First-principles data

We ran PET-OMat-S (machine-learned potential) on Zr3Zn (Pm-3m) and found that its lowest optical-branch frequency at the BZ center (negative for an imaginary mode) is 144.0 cm^-1.
When HgGeF6 (R-3) is calculated with r2SCAN (remark: without LO-TO splitting), the highest phonon wavenumber at q = 0 (without LO–TO splitting) is 630 cm^-1.
When HfSn2C3 (P3m1) is calculated with MS0, the electron effective mass is 0.57 mₑ.
In experiments on CaZn2 (Imma), the formation enthalpy is -22.5 kcal/mol, or -0.325 eV/atom (298 K). When CaZn2 (Imma) is calculated with r2SCAN, the formation energy from the elements is -0.3 eV atom⁻¹.
We ran GFN1-xTB (tight binding) on B2PAs (P-4m2) (at 12 GPa) and found that its mean atomic volume is 12 Å3/atom.
When NiCu3Al2 (Cmmm) is calculated with EAM (force field) (remark: doubtful: it relaxed to a cell whose proportions differ from the given one's by over 8%; without LO-TO splitting), the highest phonon wavenumber at q = 0 (without LO–TO splitting) is 284 cm^-1.
When TaZr3CN3 (Pmm2) is calculated with PET-OMat-S (machine-learned potential), the mean atomic volume is 12 Å3/atom.
We ran r2SCAN on ordered BaZr0.5Ti0.5O3 (Fm-3m) (+0.75% uniaxial strain along [111]) and found that its elastic strain energy is 0.637 meV atom⁻¹ and its uniaxial stress (tension positive) is 1.977 GPa.
When Zn2SeCl2 (P-3m1) is calculated with PBEsol+D3, the theoretical bandgap is 0.5 eV.
When Cs3InP2 (Ibam) is calculated with MACE-MPA-0 (machine-learned potential), the lowest optical-branch frequency at the BZ center (negative for an imaginary mode) is 29.29 cm^-1.
When SbAsN6 (R3) (+0.5% uniaxial strain along [11-20]) is calculated with r2SCAN, the a is 7.043 angstrom, the unit-cell parameter c is 6.566 angstrom, the density is 4.939 g/cc, the mean distance to the closest neighbouring atom is 1.579 angstrom, the shortest Sb–neighbor distance in the first coordination shell is 2.160 angstrom and the maximum distance from Sb to its first-shell neighbors is 2.164 angstrom.
Experiment gives AgInS2 (I-42d) a = 5.828, c = 11.19 Å (chalcopyrite, 298 K, low-temperature form) and a density of 5 g/cm³ (chalcopyrite, X-ray). When chalcopyrite silver indium disulfide is calculated with r2SCAN, the a is 5.892 angstrom, the unit-cell parameter c is 11.33 angstrom, the density is 4.843 g/cc, the mean distance to the closest neighbouring atom is 2.500 angstrom, the shortest S–neighbor distance in the first coordination shell is 2.480 angstrom and the maximum distance from S to its first-shell neighbors is 2.559 angstrom.
We ran r²SCAN+SOC on orthorhombic tungsten diphosphide (+2% biaxial strain in the (001) plane, other dimensions held) and found that its average DOS within approximately ±0.2 eV of the Fermi level is 0.187 states/eV per atom, its elastic strain energy is 17.26 meV atom⁻¹ and its mean in-plane stress σ∥ (positive = tensile) is 8.889 GPa.
Experiment gives YGa2 (P6/mmm) a = 4.2, c = 4.1 Å. When YGa2 (P6/mmm) is calculated with PBEsol, the density is 6.254 g/cc, the mean distance to the closest neighbouring atom is 2.648 angstrom, the a is 4.161 angstrom, the unit-cell parameter c is 4.044 angstrom and the avg. NN distance at the Y site (14 neighbors) is 3.269 angstrom.
When NbCdGa2 (P4/mmm) is calculated with optB88-vdW, the average DOS within approximately ±0.2 eV of the Fermi level is 0.679 states/eV per atom and the mean magnitude of the group velocity on the Fermi surface is 4.112 10⁵ m/s.
We ran rev-vdW-DF2 on ZrTa2MoB4 (Pmm2) and found that its average DOS within approximately ±0.2 eV of the Fermi level is 0.214 states/eV per atom.
When TiCo2Pt (P4/mmm) (-2.25% biaxial strain in the (001) plane, other dimensions held) is calculated with r2SCAN (remark: doubtful), the lowest optical-branch frequency at the BZ center (negative for an imaginary mode) is 158.8 cm^-1.
We ran r2SCAN on ordered Cs0.25K0.25Rb0.5MgSb (I4mm) and found that its density is 3.729 g/cc, its mean distance to the closest neighbouring atom is 3.190 angstrom, its a is 6.908 angstrom, its unit-cell parameter c is 17.31 angstrom, its average distance from Cs to its 18 nearest neighbors is 4.244 angstrom and its average distance from K to its 18 nearest neighbors is 4.197 angstrom.
We ran r2SCAN on ZnPtNi2N (P4/mmm) and found that its mean atomic volume is 11 Å3/atom.
When Li5AgCu4 (Cmmm) is calculated with PET-MAD-S 1.6 (machine-learned potential) (remark: doubtful: the cell and its end members may not have kept one structure), the E_mix (ref. Ag3Cu2 and Li3Cu2, both I4/mmm) is -59.16 meV atom⁻¹.
When HgZn8 (I4/mmm) is calculated with r2SCAN, the average DOS within approximately ±0.2 eV of the Fermi level is 0.306 states/eV per atom.
When WFeIrRh (I-4m2) is calculated with HSE06, the lowest optical-branch frequency at the BZ center (negative for an imaginary mode) is 141.4 cm^-1.
When ordered Zn0.5Hg0.5O (C2/c) (-1.5% biaxial strain in the (001) plane) is calculated with r2SCAN (remark: without LO-TO splitting), the highest phonon wavenumber at q = 0 (without LO–TO splitting) is 623 cm^-1.
We ran r²SCAN+D3(BJ) on Ba2SrWO6 (C2/m) and found that its theoretical lowest direct bandgap is 3.475 eV.